Calculated properties

Crystal & Space group & Case & Theory & Result & expt. \\
\hline
Cd$_{3}$SnS$_{4}$ & I$\bar{4}$2m, No. 121 & in the unit cell of Cd$_{3}$SnSe$_{4}$ & DD-RSH-CAM & calculated lowest direct bandgap 2.721 eV & - \\
CuBiHfS$_{4}$ & Imma, No. 74 & - & DSH & calculated lowest direct bandgap 1.439 eV & - \\
CaSc$_{2}$TiO$_{6}$ & R3, No. 146 & - & GW (G0W0@HSE06) & calculated lowest direct bandgap 6.086 eV & - \\
CdPbF$_{6}$ & R$\bar{3}$, No. 148 & - & DD-RSH-CAM & calculated lowest direct bandgap 7.648 eV & - \\
CdHg3ZnSe5 & Imm2 & at 2 GPa & B3PW91 & calculated lowest direct bandgap 0.834 eV & - \\
CaLa$_{2}$HfO$_{6}$ & R3, No. 146 & - & EV93 & calculated lowest direct bandgap 4.745 eV & - \\
RbPbSbCl$_{6}$ & P312, No. 149 & under 1.5 GPa & DFT-r2SCAN & calculated lowest direct bandgap 3.226 eV & - \\
half-Heusler VCoGe & - & - & mTASK & calculated lowest direct bandgap 1.792 eV & - \\
CsNaS & P$\bar{6}$m2, No. 187 & - & DFT (LDA) & calculated lowest direct bandgap 1.684 eV & - \\
ordered GeSe$_{0.5}$Te$_{0.5}$ & R$\bar{3}$m, No. 166 & - & r²SCAN0 & calculated lowest direct bandgap 0.946 eV & - \\
CdSiP$_{2}$ chalcopyrite & - & +2% (100) biaxial strain & mTASK & calculated lowest direct bandgap 2.516 eV & unstrained CdSiP2 (I-42d): smallest direct gap 2.71 eV (300 K, reflectance spectra) \\
rhombohedral GeTe & - & uniaxial [1$\bar{1}$00] strain of +1%, laterally clamped & DFT-HSE06 & calculated lowest direct bandgap 1.044 eV; strain energy 0.794 meV/atom; longitudinal stress in uniaxial tension (+) or compression (−) 0.921 GPa & - \\
NaIn$_{2}$GaI$_{4}$ & P2/m, No. 10 & - & DFT-PBEsol & calculated lowest direct bandgap 1.054 eV & - \\
In$_{2}$Al$_{4}$P$_{3}$As$_{3}$ & P3m1, No. 156 & -2% (0001) biaxial strain & DFT-HSE06 & calculated lowest direct bandgap 1.645 eV; strain energy 9.906 meV/atom; avg. in-plane stress (+ = tension) -3.480 GPa & - \\
BeAu$_{2}$I$_{3}$Br & Cm, No. 8 & - & DFT-PBEsol & calculated lowest direct bandgap 1.206 eV & - \\
CdHfN2 & R-3m & on the lattice of MgHfN2 & DFT-PBEsol & calculated lowest direct bandgap 2.455 eV & - \\
rutile SnO2 & P42/mnm & - & DFT-HSE06 & calculated lowest direct bandgap 2.927 eV; energy per atom referenced to the Pnma structure -181.1 meV/atom & band gap 3.6 eV (bulk) \\
Pb5Se4Te & R-3m & - & DFT (LDA) & calculated lowest direct bandgap 0.361 eV & - \\
Cs$_{3}$Rb$_{2}$AgSb$_{2}$ & R$\bar{3}$m, No. 166 & - & evGW@r²SCAN & calculated lowest direct bandgap 2.505 eV & - \\
rhombohedral Bi2Te3 & R-3m & at 4.5 GPa & M06-2X & calculated lowest direct bandgap 2.909 eV & Bi2Te3 (R-3m) at ambient pressure: smallest direct gap 0.18 eV \\
NaAgHgGeSSe$_{3}$ & P1, No. 1 & +2% biaxial strain in (010), no Poisson relaxation & DFT-HSE06 & calculated lowest direct bandgap 1.185 eV; strain energy 5.402 meV/atom; avg. in-plane stress (+ = tension) 1.558 GPa & - \\
TlKHgTe & F$\bar{4}$3m, No. 216 & - & DSH & calculated lowest direct bandgap 1.736 eV & - \\
PNO$_{2}$F$_{6}$ & C2/m, No. 12 & under 2 GPa & HISS & calculated lowest direct bandgap 7.105 eV & - \\
Cs$_{2}$KLa$_{3}$Te$_{6}$ & C2/m, No. 12 & - & r²SCAN+D3(BJ) & calculated lowest direct bandgap 2.247 eV & - \\
CdS & P42/mnm & - & DFT-r2SCAN & calculated lowest direct bandgap 1.710 eV & CdS (P63mc): band gap 2.5 eV \\
CuAu-ordered AlGaN2 & P-4m2 & - & DFT (LDA) & calculated lowest direct bandgap 2.889 eV & - \\
tetragonal BaO2 & I4/mmm & - & HSEsol & calculated lowest direct bandgap 3.641 eV & - \\
NaSbTe$_{2}$ & P4mm, No. 99 & - & DFT-HSE06 & calculated lowest direct bandgap 0.313 eV & NaSbTe2 (alloy, Fm-3m): band gap 0.47 eV \\
AsSeCl & R3m & - & HSE06+D3(BJ) & calculated lowest direct bandgap 1.748 eV & - \\
TlBiF6 & R-3m & - & GW (G0W0@PBEsol) & calculated lowest direct bandgap 5.234 eV & - \\
low-cristobalite GaPO$_{4}$ & - & - & DFT-PBEsol & calculated lowest direct bandgap 4.558 eV & GaPO4 (P3121): band gap 7.1 eV \\
AlB$_{4}$N$_{5}$ & I$\bar{4}$m2, No. 119 & -2.25% biaxial strain in (001), no Poisson relaxation & DFT-HSE06 & calculated lowest direct bandgap 5.344 eV & - \\